First-principles data

Crystal; Space group; Case; Theory; Remark; Result; expt.
trigonal MnSi2B2O8; P-31c, No. 163; -; r2SCAN+U; -; "crystallographic density D_x 3.33 g cm⁻³; ΔE vs. competing phases 28 meV per atom"; -
cubic silver bismuth ditelluride; Fd-3m, No. 227; without spin polarization; r2SCAN+rVV10; -; cell volume per atom 29.0 Å3/atom; AgBiTe2 (P-3m1): volume = 29.89 Å³/atom (diffraction)
orthorhombic iron silicide Fe5Si3; Cmmm, No. 65; (110)-oriented surface; DFT-r2SCAN; -; surface energy γ 2.05 J m⁻²; -
triclinic zirconium molybdenum oxide Zr2MoO6; P-1, No. 2; -; r2SCAN+U; the magnetic order is undecided; magnetic moment per atom 0.22 μ_B/atom; -
orthorhombic K3OsNb2O6(BO3)2; Ima2, No. 46; -; DFT-r2SCAN; -; "maximum local moment m_max 1.18 μ_B; spontaneous magnetization 0.00 T; energy by which FM order is favored over the best competing order -102 meV per magnetic atom"; -
hexagonal Ta2MnCo3 intermetallic; P63/mmc, No. 194; (10-11)-oriented surface; r2SCAN+rVV10; -; surface energy γ 3.15 J m⁻²; -
orthorhombic lithium palladium telluride Li23PdTe12; Pmm2, No. 25; -; DFT-r2SCAN; -; "crystallographic density D_x 3.63 g cm⁻³; ΔE vs. competing phases 31 meV per atom; cohesive energy 3.01 eV atom⁻¹; electronic DOS g(E_F) 0.12 per eV per atom"; -
monoclinic bismuth indium telluride BiIn3Te6; P21/m, No. 11; -; r2SCAN+rVV10; -; cell volume per atom 35.3 Å3/atom; -
orthorhombic lithium magnesium arsenide Li2MgAs2; Cmc21, No. 36; -; r2SCAN+rVV10; -; gravimetric O2 uptake in the first step 8.5 %; -
triclinic Cu3AgPO2; P1, No. 1; -; r2SCAN+rVV10; -; E_form -0.78 eV atom⁻¹; -
hexagonal MnFe2Pd intermetallic; P63/mmc, No. 194; -; DFT-r2SCAN; -; "crystallographic density D_x 8.31 g cm⁻³; ΔE vs. competing phases 338 meV per atom; cohesive energy 4.10 eV atom⁻¹; electronic DOS g(E_F) 0.64 per eV per atom"; -
monoclinic iron nickel arsenide FeNiAs2; P21/m, No. 11; (101)-oriented surface; DFT-r2SCAN; -; surface energy γ 0.89 J m⁻²; -
tetragonal NbV5Au2 intermetallic; P-4m2, No. 115; (001)-oriented surface; DFT-r2SCAN; -; surface energy γ 2.28 J m⁻²; -
Gd2Mg2O5; Pnma; -; DFT-r2SCAN; -; cell volume per atom 12.9 Å3/atom; -
cubic cobalt platinum carbide Co6Pt2C; Fm-3m, No. 225; double counting: fixed, bands: r2scan, kelvin: 600; r2SCAN+DMFT at 600 K with a fixed double counting, paramagnetic; -; "DMFT gap in the paramagnetic phase 0.0 eV; maximum persistent local moment μ_loc (one Cartesian component, paramagnetic DMFT) 0.55 μ_B; largest DMFT instantaneous on-site magnetic moment (z component) 1.53 μ_B"; -
trigonal cobalt silicide Co2Si3; P-3m1, No. 164; (10-10)-oriented surface, without spin polarization; DFT-r2SCAN; -; E_vac − E_F 4.93 eV; -